Simulation summary

BEEF-vdW predicts that Mn3Si (Fm-3m) has a spin moment of Mn of 2.62 μB. In experiments on Mn3Si (Fm-3m), the ordered moment is 0.19 μB (D0_3, for Mn, 4.2 K, B/D sites). G0W0@HSE06 gives BiPS4 (Ibca) (on the r2SCAN+rVV10 structure) a calculated band gap of 2.66 eV. HSE06+D3 gives orthorhombic silicon phosphide a calculated least direct gap of 1.71 eV. Measurements on SiP (Cmc21) find a band gap of 1.71 eV. B3LYP predicts that tetragonal barium molybdate (remark: the highest polar mode's) has a TO phonon at Γ of 811 cm⁻¹.